{"formula": "aluminium antimonide (AlSb)", "case": "+0.8% biaxial strain in the (110) plane", "xc": "r²SCAN", "theoretical minimum direct band gap [eV]": 1.838, "measured": "unstrained AlSb (F-43m): smallest direct gap 2.3 eV"}
{"formula": "TiPdNiIn", "sg": "F-43m", "xc": "MACE-MPA-0 (machine-learned potential)", "lowest optical phonon frequency at Γ (imaginary shown as negative) [cm^-1]": 100.2}
{"formula": "YMo5", "sg": "P4/mmm", "xc": "HSE", "heat of formation [eV per atom]": 0.2}
{"formula": "Li2Ba2PAs", "sg": "P-6m2", "xc": "HSE", "theoretical minimum direct band gap [eV]": 1.613}
{"formula": "disodium diselenide (NaSe)", "sg": "R3m", "xc": "r²SCAN", "volume [Å³ per atom]": 26}
{"formula": "Ca2Zn3CdSe2Te4", "sg": "C2", "xc": "GGA-PBEsol", "electron effective mass m* [m_e]": 0.13}
{"formula": "B2 NiMn", "sg": "Pm-3m", "case": "+1.6% uniaxial strain along [110]", "xc": "r²SCAN-L", "near-Fermi-level density of states (DOS, window half-width ≈ 0.2 eV) [states/eV per atom]": 0.636, "⟨v_F⟩ [10⁵ m/s]": 3.589, "electron spin polarization in an energy window around E_F [%]": -53.78, "largest single-site spin moment (m_max) [μ_B]": 3.699, "strain energy [meV/atom]": -1.148, "uniaxial stress (+ tensile, − compressive) [GPa]": 1.421}
{"formula": "HgZn5S6", "sg": "C222", "xc": "r²SCAN", "remark": "without LO-TO splitting", "highest-frequency Γ mode without LO–TO splitting [cm^-1]": 329}
{"formula": "BaSrCa2Sb2O", "sg": "I4mm", "case": "-1.2% biaxial strain in the (001) plane", "xc": "HSE", "a-axis length [angstrom]": 4.779, "c lattice constant [angstrom]": 17.64, "crystal density [g/cm3]": 4.654, "nearest-neighbor distance averaged over all atoms [angstrom]": 2.804, "shortest Ca nearest-neighbour distance [angstrom]": 2.395, "maximum first-shell bond length around calcium [angstrom]": 2.395}
{"formula": "Mg2CdZnSe4", "sg": "Cm", "case": "-1.6% biaxial strain in the (001) plane", "xc": "r²SCAN", "strain energy [meV/atom]": 3.036, "avg. in-plane stress (+ = tension) [GPa]": -1.185}
{"formula": "LaLuO3", "sg": "Pnma", "xc": "HSE", "a-axis length [angstrom]": 6.010, "unit-cell edge length b [angstrom]": 8.399, "c lattice constant [angstrom]": 5.813, "crystal density [g/cm3]": 8.191, "nearest-neighbor distance averaged over all atoms [angstrom]": 2.242, "average distance from Lu to its 6 nearest neighbors [angstrom]": 2.220}
{"formula": "WZrSi2", "sg": "P21/m", "xc": "r²SCAN", "volume [Å³ per atom]": 16}
{"formula": "HgZn2Te3", "sg": "P3m1", "case": "+2.4% shear strain between [1-100] and [11-20]", "xc": "GGA-PBEsol", "theoretical band gap [eV]": 0.2}
{"formula": "Pb6CdSe7", "sg": "I4/mmm", "xc": "GFN1-xTB (tight binding)", "volume [Å³ per atom]": 26}
{"formula": "Ag3TaSe4", "sg": "P-43m", "xc": "r²SCAN", "hole effective mass (harmonic mean over directions) [m_e]": 0.666}
{"formula": "Cu2HgBr2I2", "sg": "P1", "xc": "GFN1-xTB (tight binding)", "theoretical minimum direct band gap [eV]": 2.712}
{"formula": "MoZnAl2", "sg": "I-4m2", "xc": "LAK", "heat of formation [eV per atom]": -0.3}
{"formula": "V2MnRu3", "sg": "P4/mmm", "xc": "HSE", "remark": "not the ground state", "near-Fermi-level density of states (DOS, window half-width ≈ 0.4 eV) [states/eV per atom]": 0.306, "electron spin polarization in an energy window around E_F [%]": 58.46, "largest single-site spin moment (m_max) [μ_B]": 4.313}
{"formula": "CaCd2GeSi", "sg": "I4mm", "xc": "GGA-PBEsol", "volume [Å³ per atom]": 22}
{"formula": "trilithium niobate (Li3NbO4)", "sg": "I4/mmm", "xc": "DFT-LDA", "theoretical band gap [eV]": 1.2}
{"formula": "cobalt distannide (CoSn2)", "sg": "Fm-3m", "xc": "PET-OMAD-S (machine-learned potential)", "ν_VRH": 0.298, "longitudinal wave velocity of the polycrystalline aggregate [km/s]": 4.365, "transverse sound velocity v_t of the polycrystalline aggregate [km/s]": 2.341, "Debye temperature Θ_D from the average sound velocity [K]": 292.1}
{"formula": "YMoO3", "sg": "Pnma", "case": "+1.2% uniaxial strain along [001]", "xc": "GGA-PBEsol", "remark": "not the ground state; doubtful", "volume [Å³ per atom]": 12}
{"formula": "InCu2Sn4", "sg": "R-3m", "case": "+2% biaxial strain in the (11-20) plane", "xc": "r²SCAN+SOC", "near-Fermi-level density of states (DOS, window half-width ≈ 0.2 eV) [states/eV per atom]": 0.381, "strain energy [meV/atom]": 4.439, "avg. in-plane stress (+ = tension) [GPa]": 1.536}
{"formula": "K2ZnSnTe4", "sg": "I-42m", "xc": "GGA-PBEsol", "heat of formation [eV per atom]": -0.6}